DFT results

Crystal  Symmetry  Case  Method  Remark  Result  experiment
Zr2V2S3Se5  -  sheet  PBEsol  -  net magnetization 0.16 μ_B/atom  -
YSc2InN4  I-4m2, #119  substitutional Zr impurity at the Sc site (site 1 of 2), substituted fraction x = 1/8  PET-MAD-S 1.6 (machine-learned potential)  -  substitution energy -0.04 eV  -
LaYC2I2  Cm, #8  -  PBE+D3(BJ)  -  electronic DOS in a window of about ±0.2 eV centered on the Fermi energy 0.297 states/eV per atom  -
AgCuBr2(11-20) surface  R3m, #160  thickness t = 4.2 Å  PET-OMat-S (machine-learned potential)  -  surface energy 0.06 J m-2  -
CoNiSi2  P21  -  PBE  -  electronic DOS in a window of about ±0.2 eV centered on the Fermi energy 0.406 states/eV per atom  -
PtSTe  -  sheet  PBE  doubtful  IP 4.76 eV  -
hexagonal close-packed Ni(0001) surface  -  thickness t = 11.9 Å  PBE  -  net magnetization 0.64 μ_B/atom  -
quartz (SiO2)  P3221, #154  (0001)-oriented surface, thickness t = 9.1 Å  PBE+D3  -  IP 8.34 eV  SiO2 (amorphous): ionisation energy = 9.4 eV
InScN2  P3m1  (11-20) surface, 5.3 Å film  PBEsol  -  mean nearest-neighbor separation 2.049 Å; film thickness measured between the outermost atomic centers 3.585 Å; shortest interatomic contact 2.002 Å  -
GeSiO4  C2221, #20  neutral F interstitial defect, vs. pure elements, 24 atoms/cell  PBEsol  doubtful: it includes the strain energy of another functional's geometry  defect formation energy 0.27 eV  -
Ga5Al3Se6S2  P3m1, #156  neutral Al vacancy (site 1 of 3), 48-atom supercell  PBE+D3(BJ)  doubtful: the moment doesn't fit the electron count, so bands are partly filled on this k-mesh  total spin magnetic moment of the cell 0.709 μB; maximum local spin moment 0.098 μB  -
4H-SnS2  P63mc  sheet, 2 layers  HSEsol  -  computed bandgap 2.18 eV  bulk SnS2 (4-layer polytype, P63mc): band gap = 2.22 eV (optical absorption)
rock-salt ScS(1 1 0) surface  Fm-3m, #225  thickness t = 7.3 Å  r2SCAN  -  electronic DOS in a window of about ±0.2 eV centered on the Fermi energy 0.548 states/eV per atom  -
ThCr2Si2-type BaNi2As2(1 0 0) surface  -  thickness t = 6.1 Å  PBEsol  -  electron work function 3.42 eV  -
GeSi2N4  Cc, #9  neutral N vacancy (site 2 of 4), 28-atom supercell  PBEsol  -  total spin magnetic moment of the cell 1 μB; maximum local spin moment 0.058 μB  -
SiC  Pmma  -  r2SCAN  -  unit-cell parameter a 3.011 Å; unit-cell edge length b 3.107 Å; lattice parameter c 9.102 Å; D_calc 3.128 g/cm3; mean nearest-neighbor separation 1.837 Å; shortest interatomic contact 1.758 Å  SiC (moissanite (hexagonal), P63mc): density = 3.2 g/cm³